Calculated properties

## Mg2Co3Ga (R-3m), +1% biaxial strain in the (0001) plane
GGA-PBEsol results
remark: without LO-TO splitting
highest zone-center phonon frequency: 339 cm-1

## Mo<sub>3</sub>B<sub>4</sub> (Immm)
r²SCAN results
remark: without LO-TO splitting
highest zone-center phonon frequency: 773 cm-1

## ordered Rb<sub>0.25</sub>K<sub>0.5</sub>Na<sub>0.25</sub>Br (P2/m)
r²SCAN results
remark: without LO-TO splitting
highest zone-center phonon frequency: 148 cm-1

## ordered HfGa<sub>0.5</sub>Al<sub>0.5</sub> (Fm-3m)
HSE results
remark: without LO-TO splitting
highest zone-center phonon frequency: 237 cm-1

## Ag<sub>2</sub>CuAsS<sub>4</sub> (I-4)
PET-OMAD-S (machine-learned potential) results
remark: without LO-TO splitting
highest zone-center phonon frequency: 337 cm-1

## ordered In<sub>0.8</sub>Ga<sub>0.2</sub>P<sub>0.8</sub>Sb<sub>0.2</sub> (Imm2)
GFN1-xTB (tight binding) results
remark: without LO-TO splitting
highest zone-center phonon frequency: 351 cm-1

## BaB<sub>2</sub>SiTe<sub>6</sub> (P1), at the lattice parameters of BaB<sub>2</sub>SiSe<sub>6</sub>
r²SCAN results
remark: without LO-TO splitting
highest zone-center phonon frequency: 639 cm-1

## antifluorite Li<sub>2</sub>Te, (001)-plane biaxial strain: -1%
SevenNet-0 (machine-learned potential) results
remark: without LO-TO splitting
highest zone-center phonon frequency: 245 cm-1

## Ti4AuAg (P4/mmm)
GGA-PBEsol results
remark: without LO-TO splitting
highest zone-center phonon frequency: 302 cm-1

## 1T-VS2 (P-3m1), +1.2% uniaxial strain along [11-20]
rVV10 results
remark: without LO-TO splitting
highest zone-center phonon frequency: 390 cm-1
measured: unstrained VS2 (P-3m1): highest zone-centre phonon 390 cm⁻¹ (powder, 5 K, far-infrared absorption in a CsI pellet)

## KB<sub>3</sub>S<sub>5</sub> (P1), +2.4% strain along [010], no Poisson relaxation
GGA-PBEsol results
remark: without LO-TO splitting
highest zone-center phonon frequency: 954 cm-1

## Ti4In3 (P6/mmm)
GGA-PBEsol results
remark: without LO-TO splitting
highest zone-center phonon frequency: 276 cm-1